## orthorhombic MoB
GGA-PBEsol results
electronic density of states near the Fermi level (within about 0.2 eV): 0.449 states/eV per atom
average vF: 5.807 10⁵ m/s

## KNbS2 (space group #194)
GGA-PBEsol results
cell parameter a: 3.418 Å
cell length c: 15.43 Å
mass per unit volume: 4.172 g/cm^3
mean distance to the closest neighbouring atom: 2.634 Å
minimum interatomic distance: 2.494 Å
measured: a = 3.345, c = 16.22 Å (diffraction)